With PET-OMat-S (machine-learned potential), we obtain for Th2In [I4/mcm] (remark: without LO-TO splitting) a highest Γ-point phonon frequency of 168 1/cm. With MACE-MPA-0 (machine-learned potential), we obtain for TaRu2Ag [Fm-3m] (remark: without LO-TO splitting) a highest Γ-point phonon frequency of 185 1/cm. As measured, InSb (zincblende, F-43m) has a highest zone-centre phonon of 179.6 cm⁻¹ (300 K, polarized micro-Raman). With PET-OMat-S (machine-learned potential), we obtain for wurtzite InSb [P63mc] (remark: without LO-TO splitting) a highest Γ-point phonon frequency of 163 1/cm. When MgSiN2 (wurtzite-derived orthorhombic, Pna21) is measured, the highest zone-centre phonon is 1026 cm⁻¹ (powder, Raman). Calculations on MgSiN2 (magnesium silicon nitride) [P3m1] with PET-OMat-S (machine-learned potential) (remark: without LO-TO splitting) yield a highest Γ-point phonon frequency of 1012 1/cm. When Lu2O3 (Ia-3) is measured, the highest zone-centre phonon is 612 cm⁻¹ (Raman). Calculations on Lu2O3 (lutetium oxide) [R3m] with r2SCAN (remark: without LO-TO splitting) yield a highest Γ-point phonon frequency of 605 1/cm. Calculations on B2 IrAl with LDA (remark: without LO-TO splitting) yield a highest Γ-point phonon frequency of 295 1/cm. Calculations on L12 TaRh3 with rev-vdW-DF2 (remark: without LO-TO splitting) yield a highest Γ-point phonon frequency of 228 1/cm. Calculations on Co2RuSi [Fm-3m] (on the lattice of Co2FeSi) with LDA (remark: without LO-TO splitting) yield a highest Γ-point phonon frequency of 327 1/cm. With PBEsol, we obtain for Sr2SnZrO6 [I4/m] (remark: without LO-TO splitting) a highest Γ-point phonon frequency of 778 1/cm. Calculations on YIn4N5 [I4/m] with PET-OMAD-S+D3(BJ) (machine-learned potential) (remark: without LO-TO splitting) yield a highest Γ-point phonon frequency of 546 1/cm. Calculations on PbSn [I-4m2] with PBE (remark: without LO-TO splitting) yield a highest Γ-point phonon frequency of 98 1/cm. Calculations on ordered In0.25Ga0.75As [Amm2] (+4.5% biaxial strain in the (001) plane) with SevenNet-0 (machine-learned potential) (remark: without LO-TO splitting) yield a highest Γ-point phonon frequency of 210 1/cm. With SevenNet-l3i5 (machine-learned potential), we obtain for ordered Mg0.5Zn0.5O [P3m1] (-3% uniaxial strain along [0001]) (remark: without LO-TO splitting) a highest Γ-point phonon frequency of 516 1/cm. With GFN1-xTB (tight binding), we obtain for Al6PAs5 [Cm] (remark: without LO-TO splitting) a highest Γ-point phonon frequency of 402 1/cm. Calculations on cubic sodium sulfide (+0.8% biaxial strain in the (001) plane) with PBE (remark: without LO-TO splitting) yield a highest Γ-point phonon frequency of 194 1/cm. Calculations on CsHg4As3 [P4/mmm] with PET-OMat-S (machine-learned potential) (remark: without LO-TO splitting) yield a highest Γ-point phonon frequency of 129 1/cm. With PBEsol, we obtain for LaRuSi [P4/nmm] (-4.5% biaxial strain in the (001) plane, other dimensions held) (remark: without LO-TO splitting) a highest Γ-point phonon frequency of 396 1/cm. Calculations on Y3In2Al3N8 [Cm] with PET-OMAD-S (machine-learned potential) (remark: without LO-TO splitting) yield a highest Γ-point phonon frequency of 663 1/cm. Calculations on PbTaO3 [Pm-3m] with MACE-MPA-0 (machine-learned potential) (remark: without LO-TO splitting) yield a highest Γ-point phonon frequency of 399 1/cm. With SevenNet-0 (machine-learned potential), we obtain for Zr2Au [I4/mmm] (remark: without LO-TO splitting) a highest Γ-point phonon frequency of 191 1/cm. With PBE, we obtain for rock-salt niobium nitride (remark: without LO-TO splitting) a highest Γ-point phonon frequency of 384 1/cm. With PET-OMAD-S+D3(BJ) (machine-learned potential), we obtain for HfSSe [P3m1] (+2% uniaxial strain along [11-20]) (remark: without LO-TO splitting) a highest Γ-point phonon frequency of 303 1/cm. With GFN1-xTB (tight binding), we obtain for ZrSe2 (zirconium diselenide) [P-3m1] (remark: doubtful: it relaxed to a cell whose proportions differ from the given one's by over 8%; without LO-TO splitting) a highest Γ-point phonon frequency of 188 1/cm. Calculations on ordered GaTe0.5Se0.5 [R3m] (-1% biaxial strain in the (0001) plane) with LDA (remark: without LO-TO splitting) yield a highest Γ-point phonon frequency of 306 1/cm.